Calculated properties

| formula | symmetry | system | method | remark | result | lab value |
|---|---|---|---|---|---|---|
| CdZnSe2 | P3m1 | - | DFT-PBE | - | volume per atom 26.9 Å3/atom | - |
| alumotantite (AlTaO4) | - | (010) face, 5.6 Å thin film | DFT-PBEsol | - | specific surface energy 0.95 J/m2 | - |
| TiSnO4 | No. 186 | - | DFT-PBEsol | - | volumetric mass density 2.402 g/cm^3; mean nearest-neighbour distance 1.819 Å; cell parameter a 6.088 Å; cell length c 9.933 Å; average distance from Ti to its 4 nearest neighbors 1.797 Å; average distance from Sn to its 4 nearest neighbors 1.930 Å | - |
| Mo3ReS8 | No. 25 | - | GFN1-xTB (tight binding) | doubtful: it relaxed to a cell whose proportions differ from the given one's by over 8% | bulk modulus B0 52 GPa | - |
| MgIn2Se4 | No. 166 | atomically thin sheet, N = 2 layers | vdW-DF-cx | - | electron affinity χ 4.78 eV | - |
| 2H-GaCuO2 | No. 194 | v_O⁰, pure-element reservoirs, 32-atom supercell | SevenNet-l3i5 (machine-learned potential) | - | energy of formation 4.63 eV | - |
| 2H-GaP | - | (10-10) face, 13.2 Å thin film | DFT (LDA) | - | specific surface energy 0.86 J/m2 | GaP (zinc-blende, F-43m): surface energy = 1.9 J/m² ((110) face) |
| TaMoC2 | P-6m2 | N substituting for C, 1 in 24 | r2SCAN+rVV10 | - | density of states within about 0.4 eV of the Fermi energy 0.454 states/eV per atom | - |
| BiSbSe3 | No. 160 | atomically thin sheet, N = 3 layers | DFT (LDA) | - | IP 5.47 eV | - |
| WMoSi4 | Cmmm | (100) surface, 6.8 Å film | DFT-PBE | - | specific surface energy 2.21 J/m2 | - |
| Sn3Si2CGe4 | No. 44 | (100) face, 6.0 Å thin film | DFT (r2SCAN) | - | calculated energy gap 0.00 eV | - |
| ordered W0.5Mo0.5SSe | No. 156 | O_i⁰, pure-element reservoirs, 36-atom supercell | r2SCAN+D3(BJ) | - | energy of formation 0.09 eV | - |
| ordered Mg0.5Cd0.5Te | No. 160 | (11-20) face, 7.0 Å thin film | DFT-PBE | - | electron affinity χ 3.63 eV | - |
| Cs2O | No. 166 | (11-20) face, 4.3 Å thin film | SevenNet-l3i5 (machine-learned potential) | - | specific surface energy 0.16 J/m2 | - |
| Zr2InC MAX phase | - | C_i⁰, pure-element reservoirs, 32-atom supercell | DFT (r2SCAN) | doubtful: it includes the strain energy of another functional's geometry | energy of formation 2.43 eV | - |
| Na8Tl2Cl7FBr2 | Pm | - | DFT-PBEsol | - | volumetric mass density 3.608 g/cm^3; mean nearest-neighbour distance 2.760 Å; cell parameter a 6.952 Å; cell length b 4.012 Å; cell length c 16.99 Å; conventional unit cell angle β 98.03 deg | - |
| LuYO3 | No. 156 | Zr_Lu, 1-in-6 doping, with +1% equibiaxial strain parallel to (0001) | DFT-PBEsol | doubtful | cell spin magnetic moment 0.751 μ_B; largest atomic spin magnetic moment 0.299 μ_B | - |
| InAlAsBi | No. 160 | (11-20) face, 20.1 Å thin film | DFT (r2SCAN) | - | mean nearest-neighbour distance 2.570 Å; z_max − z_min of the slab's atomic positions 18.50 Å; minimum interatomic distance 2.411 Å | - |
| ordered Ga0.4Al0.6As0.6Sb0.4 | No. 8 | - | DFT-PBE | - | bulk modulus B0 56 GPa | - |
| WS2 | - | neutral W-on-S antisite in a sheet, 36-atom cell, W-rich | DFT-PBEsol | doubtful: it includes the strain energy of another functional's geometry | energy of formation 5.91 eV | - |
| CrSiTe3 | No. 148 | atomically thin sheet, N = 2 layers | rev-vdW-DF2 | - | electron affinity χ 4.73 eV | - |
| HfZr2N3 | No. 71 | (001) face, 14.4 Å thin film | optB86b-vdW | doubtful: it includes the strain energy of another functional's geometry | specific surface energy 2.94 J/m2 | - |
| BN | No. 187 | atomically thin sheet, 1L | rVV10 | - | cleaving energy 0.39 J/m2 | - |
| BaBiO2Br | I4mm | (100) surface, 6.1 Å film | hybrid DFT (HSE06) | - | calculated energy gap 2.49 eV | - |
| InGa4Sb5 | R3m | - | DFT-PBEsol | - | volume per atom 29.8 Å3/atom | - |
| Ni3In2Bi2 | No. 12 | (001) face, 15.6 Å thin film | DFT-PBE | - | specific surface energy 0.68 J/m2 | - |
| IrPt4 | No. 87 | Ga_Pt, x_Ga = 4.17% | rev-vdW-DF2 | - | density of states within about 0.4 eV of the Fermi energy 1.334 states/eV per atom | - |
| NbS2 | P42/mnm | (100) surface, 15.0 Å film | SevenNet-0 (machine-learned potential) | - | specific surface energy 0.04 J/m2 | - |
| Cs2AgBiBr6 | No. 225 | - | DFT-PBEsol | - | cell parameter a 11.19 Å | a = 11.25 Å (cubic double perovskite, powder X-ray diffraction) |
| Ta2VC3 | No. 71 | - | PET-MAD-S 1.6 (machine-learned potential) | - | bulk modulus B0 249 GPa | - |
| MgHg2S2Se | No. 156 | (11-20) face, 6.4 Å thin film | HSE06@PBE | - | electron affinity χ 4.24 eV | - |
| MnSb2F12 | No. 2 | atomically thin sheet, 1L | rVV10 | - | electron affinity χ 6.63 eV | - |